Computed values

WFeCoSi (space group #216) was studied in PET-OMat-S (machine-learned potential), where its bulk modulus equals 247 GPa.

Within PBEsol, AgGa2BiSe2 (space group #119) (remark: metallic, and in good metals electrons carry most of the heat; the lattice part leaves out scattering by electrons, so may be too high) is found to have a mean lattice thermal conductivity at 300 K of 1.662 W/(m K), a lattice thermal conductivity across the c axis at 300 K of 1.923 W/(m K) and a mean lattice thermal conductivity at 300 K with a single isotope of each element of 1.669 W/(m K).

Within mTASK, Cs2SrGe2Se2S2 (space group #12) is found to have a mean electron effective mass of 0.40 electron masses.

TiWRu6 (space group P4/mmm) was studied in PET-OMAD-S (machine-learned potential) (remark: without LO-TO splitting), where its highest zone-center phonon frequency equals 233 cm⁻¹.

HfIn5Pt4 (space group C2/m) was studied in PBEsol, where its volume equals 20 Å³ per atom.

TaW5 (space group #65) was studied in HSE06, where its density of states within about 0.2 eV of the Fermi level equals 0.244 states/eV per atom, its shear modulus (Hill average) equals 143.6 GPa, its Young's modulus (Hill average) equals 373.0 GPa, its Poisson's ratio (Hill average) equals 0.299, its longitudinal speed of sound in a polycrystal equals 5.146 km/s and its transverse speed of sound in a polycrystal equals 2.756 km/s.

Cu2Sb-type manganese aluminum germanide (space group #129) (-2% biaxial strain in the (110) plane) was studied in PBEsol+SOC, where its density of states within about 0.2 eV of the Fermi level equals 0.521 states/eV per atom, its largest spin moment on one atom equals 2.001 μB and its largest orbital moment on one atom, in size equals 0.022 μB. Experiment gives unstrained MnAlGe (P4/nmm) an ordered moment of 1.4 μB (powder, for Mn, neutron diffraction).

Within r²SCAN, Ru2Ni (space group #164) (+0.8% biaxial strain in the (0001) plane) is found to have a resistivity times mean free path, ρλ (in the basal plane) of 3.920 10⁻¹⁶ Ω m², a resistivity times mean free path, ρλ (along c) of 5.927 10⁻¹⁶ Ω m², an energy relative to the unstrained cell of 3.118 meV/atom and a mean in-plane stress, positive in tension of 4.945 GPa.